Calculated properties

Rb2KIrO6 (Fm-3m) by vdW-DF-cx => calculated band-gap energy 0.4 eV
Be4ZnS5 (R3m) by SevenNet-l3i5+D3(BJ) (machine-learned potential) (remark: without LO-TO splitting) => maximum zone-center phonon frequency (no LO-TO splitting) 635 cm-1
calcium pyroniobate (C2/m) by r²SCAN (remark: doubtful) => electron band mass 2.55 m₀
Cd5Se3Te2 (Imm2), on the lattice of Hg5Se3Te2 by GGA-PBEsol => calculated minimum vertical band gap 0.357 eV [observed: CdSe0.6Te0.4 (hexagonal, P63mc): band gap 1.55 eV (film, optical absorption)]